SnGaSrH (P3m1) by DFT (PBE) (remark: without LO-TO splitting) -> highest zone-center phonon 1156 cm⁻¹
B2 RuAl (Pm-3m), -1% biaxial strain in the (111) plane by rev-vdW-DF2 (remark: without LO-TO splitting) -> highest zone-center phonon 322 cm⁻¹
In2AsSb (P3m1), biaxial ε∥ = +1%, (0001) plane by SevenNet-l3i5 (machine-learned potential) (remark: without LO-TO splitting) -> highest zone-center phonon 196 cm⁻¹
Heusler AlFe2V, -4.5% axial strain in the [001] direction by r2SCAN meta-GGA (remark: without LO-TO splitting) -> highest zone-center phonon 434 cm⁻¹
rock-salt InN (Fm-3m) by TPSS (remark: without LO-TO splitting) -> highest zone-center phonon 289 cm⁻¹; vs experimental value: InN (F-43m): highest zone-centre phonon 457 cm⁻¹ (film, Raman scattering)
Ti3ZrSi4 (Pmm2) by MACE-MPA-0 (machine-learned potential) (remark: without LO-TO splitting) -> highest zone-center phonon 368 cm⁻¹
La2MnAlO6 (R-3) by PET-OMat-S (machine-learned potential) (remark: without LO-TO splitting) -> highest zone-center phonon 680 cm⁻¹
titanium(IV) oxide-II (Pbcn), -0.5% axial strain in the [001] direction by GFN1-xTB (tight binding) (remark: without LO-TO splitting) -> highest zone-center phonon 707 cm⁻¹; vs experimental value: unstrained TiO2 (rutile, P42/mnm): highest zone-centre phonon 826 cm⁻¹ (Raman)
SrKCO3F (P-6m2), +1.5% axial strain in the [0001] direction by r2SCAN meta-GGA (remark: without LO-TO splitting) -> highest zone-center phonon 1442 cm⁻¹
Sn2Au2CuAg (Cmcm) by DFT (PBEsol) (remark: without LO-TO splitting) -> highest zone-center phonon 204 cm⁻¹
Pb2LaRbO6 (P4/mmm) by MACE-MPA-0 (machine-learned potential) (remark: without LO-TO splitting) -> highest zone-center phonon 548 cm⁻¹
In4SeS3 (P3m1) by PBE+D3(BJ) (remark: without LO-TO splitting) -> highest zone-center phonon 281 cm⁻¹
AlInO3 (P6_3/mmc), +2% biaxial strain parallel to (10-10), zero out-of-plane strain by r2SCAN meta-GGA (remark: without LO-TO splitting) -> highest zone-center phonon 728 cm⁻¹
RuMn3La4Si4 (Pmm2) by MACE-MPA-0 (machine-learned potential) (remark: without LO-TO splitting) -> highest zone-center phonon 289 cm⁻¹
AlGaCu2O4 (P-3m1) by DFT (PBEsol) (remark: without LO-TO splitting) -> highest zone-center phonon 775 cm⁻¹
C2Si (P3m1), biaxial ε∥ = -1.2%, (0001) plane by Tersoff (force field) (remark: without LO-TO splitting) -> highest zone-center phonon 1356 cm⁻¹
Cu3PSb (Pmm2) by PET-MAD-S 1.6 (machine-learned potential) (remark: doubtful: it relaxed to a cell whose proportions differ from the given one's by over 8%; without LO-TO splitting) -> highest zone-center phonon 379 cm⁻¹
titanium(III) nitride (TiN) by r2SCAN meta-GGA (remark: without LO-TO splitting) -> highest zone-center phonon 520 cm⁻¹
cubic antiperovskite SnCa3O, +2.25% strain along the [001] axis, no transverse cell relaxation by CHGNet 0.3.0+D3(BJ) (machine-learned potential) (remark: without LO-TO splitting) -> highest zone-center phonon 193 cm⁻¹
Zn2SSe (P-4m2) by DFT (PBEsol) (remark: without LO-TO splitting) -> highest zone-center phonon 286 cm⁻¹
ScIn3B2N6 (Cm) by PET-OMat-S (machine-learned potential) (remark: without LO-TO splitting) -> highest zone-center phonon 947 cm⁻¹
Ti2CuAl (Pmmm) by EAM (force field) (remark: doubtful: it relaxed to a cell whose proportions differ from the given one's by over 8%; without LO-TO splitting) -> highest zone-center phonon 297 cm⁻¹
SnGeO2 (P4/nmm), biaxial ε∥ = +1.5%, (001) plane by r²SCAN+rVV10 (remark: without LO-TO splitting) -> highest zone-center phonon 541 cm⁻¹
Pb2SSe (Amm2) by rev-vdW-DF2 (remark: without LO-TO splitting) -> highest zone-center phonon 204 cm⁻¹